Br₂CsF (110) surface [No. 123] / r2SCAN+D3 / ionisation energy I at the semilocal level 6.02 eV / depth of the conduction band minimum below the vacuum level in semilocal DFT 3.89 eV
AlSb [F-43m], (110) surface, against: ZnTe / r2SCAN+rVV10 / ionisation energy I at the semilocal level 5.02 eV / depth of the conduction band minimum below the vacuum level in semilocal DFT 3.63 eV [lab value: ionisation energy 5.22 eV ((110) face), electron affinity 3.65 eV (single crystal, (110) face, photoelectric threshold minus gap)]
Al₂GeSe (112) surface [No. 115] / r2SCAN+rVV10 / ionisation energy I at the semilocal level 5.13 eV / depth of the conduction band minimum below the vacuum level in semilocal DFT 4.24 eV
As₄Ga₄HgS (302̄) surface [No. 8], against: water / r2SCAN+rVV10 (remark: a learned potential puts a cut that couldn't be used 0.06 J/m² lower) / ionisation energy I at the semilocal level 5.28 eV / depth of the conduction band minimum below the vacuum level in semilocal DFT 4.51 eV
LiHgAsO4 [Pnma], (100) surface, against: GaAs / r2SCAN+rVV10 / ionisation energy I at the semilocal level 6.67 eV / depth of the conduction band minimum below the vacuum level in semilocal DFT 5.29 eV
orthorhombic O₃PbSr (121) surface / r2SCAN+rVV10 / ionisation energy I at the semilocal level 6.66 eV / depth of the conduction band minimum below the vacuum level in semilocal DFT 5.63 eV
Bi2WO6 [C2/m], (110) surface / r2SCAN+rVV10 (remark: about 0.4 eV more on a face of like energy; the crystal distorts in a learned potential) / ionisation energy I at the semilocal level 6.19 eV / depth of the conduction band minimum below the vacuum level in semilocal DFT 3.84 eV
As₄Ga₂GeZn (110) surface [No. 121], atoms: as cut / r2SCAN+rVV10 (remark: from the mean of two faces 0.4 eV apart) / ionisation energy I at the semilocal level 5.11 eV / depth of the conduction band minimum below the vacuum level in semilocal DFT 4.28 eV
Br₂HgNO₃Rb (101̄2) surface [No. 194], atoms: as cut / r2SCAN+rVV10 / ionisation energy I at the semilocal level 7.04 eV / depth of the conduction band minimum below the vacuum level in semilocal DFT 3.68 eV
Ag2MgGeO4 [I-4], (102) surface, atoms: as cut / r2SCAN+rVV10 / ionisation energy I at the semilocal level 5.60 eV / depth of the conduction band minimum below the vacuum level in semilocal DFT 4.84 eV
HoScO3 [Pnma], (101) surface / r2SCAN+rVV10 (remark: about 0.4 eV less on a face of like energy; 4f levels left out) / ionisation energy I at the semilocal level 5.92 eV / depth of the conduction band minimum below the vacuum level in semilocal DFT 0.79 eV
BaO₄Se (001) surface [No. 88] / r2SCAN / ionisation energy I at the semilocal level 7.28 eV / depth of the conduction band minimum below the vacuum level in semilocal DFT 2.58 eV
AsCuGa₂Te₂ (100) surface [No. 119], against: water / r2SCAN+rVV10 / ionisation energy I at the semilocal level 4.52 eV / depth of the conduction band minimum below the vacuum level in semilocal DFT 3.96 eV
BeHg₄Se₅ (210) surface [No. 82] / r2SCAN+rVV10 / ionisation energy I at the semilocal level 5.62 eV / depth of the conduction band minimum below the vacuum level in semilocal DFT 5.49 eV
CuRbTe₃Th (010) surface [No. 63], against: InP / r2SCAN+rVV10 / ionisation energy I at the semilocal level 3.08 eV / depth of the conduction band minimum below the vacuum level in semilocal DFT 1.76 eV
LiLuS₂ (0001) surface [No. 166], against: Si / r2SCAN+rVV10 / ionisation energy I at the semilocal level 4.60 eV / depth of the conduction band minimum below the vacuum level in semilocal DFT 2.28 eV
CdAlSbTe [Pmn21], (010) surface / r2SCAN+rVV10 / ionisation energy I at the semilocal level 4.97 eV / depth of the conduction band minimum below the vacuum level in semilocal DFT 3.22 eV
Ge₂O₆Zr (101) surface [No. 136] / r2SCAN+rVV10 / ionisation energy I at the semilocal level 7.79 eV / depth of the conduction band minimum below the vacuum level in semilocal DFT 4.56 eV
Cd₄S₃Se (110) surface [No. 215], atoms: as cut / r2SCAN+rVV10 / ionisation energy I at the semilocal level 5.44 eV / depth of the conduction band minimum below the vacuum level in semilocal DFT 4.08 eV
CsO₂Tl (101̄4) surface [No. 166], atoms: as cut, against: GaAs / r2SCAN+rVV10 / ionisation energy I at the semilocal level 4.93 eV / depth of the conduction band minimum below the vacuum level in semilocal DFT 3.52 eV
C₃Sc₄ (100) surface [No. 220], atoms: as cut / r2SCAN+rVV10 / ionisation energy I at the semilocal level 3.82 eV / depth of the conduction band minimum below the vacuum level in semilocal DFT 3.39 eV
O₁₀Sn₂Ti₃ (110) surface [No. 113], against: TiO2 / r2SCAN+rVV10 / ionisation energy I at the semilocal level 7.58 eV / depth of the conduction band minimum below the vacuum level in semilocal DFT 5.19 eV
Cr₂K₂O₈Pb (112̄0) surface [No. 166], against: GaAs / r2SCAN+rVV10 (remark: the crystal distorts in a learned potential) / ionisation energy I at the semilocal level 7.42 eV / depth of the conduction band minimum below the vacuum level in semilocal DFT 4.76 eV
GeInTe₃ (0001) surface [No. 148] / r2SCAN+rVV10 / ionisation energy I at the semilocal level 5.48 eV / depth of the conduction band minimum below the vacuum level in semilocal DFT 4.61 eV
Hf₃O₈Sn (112̄) surface [No. 2], against: GaAs / r2SCAN / ionisation energy I at the semilocal level 7.13 eV / depth of the conduction band minimum below the vacuum level in semilocal DFT 3.20 eV
ZnInGaO4 [P21/m], (001) surface / r2SCAN+rVV10 / ionisation energy I at the semilocal level 6.58 eV / depth of the conduction band minimum below the vacuum level in semilocal DFT 4.92 eV
Ag₅Cl₅Hg₄P₈ (001) surface [No. 12], atoms: as cut / r2SCAN+rVV10 / ionisation energy I at the semilocal level 4.91 eV / depth of the conduction band minimum below the vacuum level in semilocal DFT 3.54 eV
BiCsHgTe₃ (100) surface [No. 63], atoms: as cut, against: water / r2SCAN+rVV10 / ionisation energy I at the semilocal level 5.11 eV / depth of the conduction band minimum below the vacuum level in semilocal DFT 4.34 eV
Al₂BeN₄Si (210) surface [No. 7] / r2SCAN+rVV10 / ionisation energy I at the semilocal level 6.48 eV / depth of the conduction band minimum below the vacuum level in semilocal DFT 0.78 eV
F₃Ir (101̄0) surface [No. 167], atoms: as cut / r2SCAN+rVV10 / ionisation energy I at the semilocal level 6.09 eV / depth of the conduction band minimum below the vacuum level in semilocal DFT 4.37 eV
KN₂P (110) surface [No. 122] / r2SCAN+rVV10 / ionisation energy I at the semilocal level 4.35 eV / depth of the conduction band minimum below the vacuum level in semilocal DFT -0.06 eV
rhombohedral Al4C3 [R-3m], (11-20) surface / r2SCAN+rVV10 / ionisation energy I at the semilocal level 4.78 eV / depth of the conduction band minimum below the vacuum level in semilocal DFT 3.10 eV